{"compound": "NbB", "space_group": "P2₁/m", "method": "DFT-PBEsol", "volume [A^3/atom]": 11.2, "lab value": "NbB (Cmcm): volume = 11.39 Å³/atom (diffraction)"}
{"compound": "TiNb₂Ni₂Ru", "space_group": "I4/mmm", "method": "DFT (r2SCAN)", "volume [A^3/atom]": 14.3}
{"compound": "PdFeOTe", "space_group": "P4/nmm", "system": "under 3 GPa pressure", "method": "N12-SX", "maximum site-projected spin moment [μB]": 3.339}
{"compound": "V₃Zn", "space_group": "Pm3̄n", "method": "hybrid DFT (HSE06)", "volume [A^3/atom]": 13.1}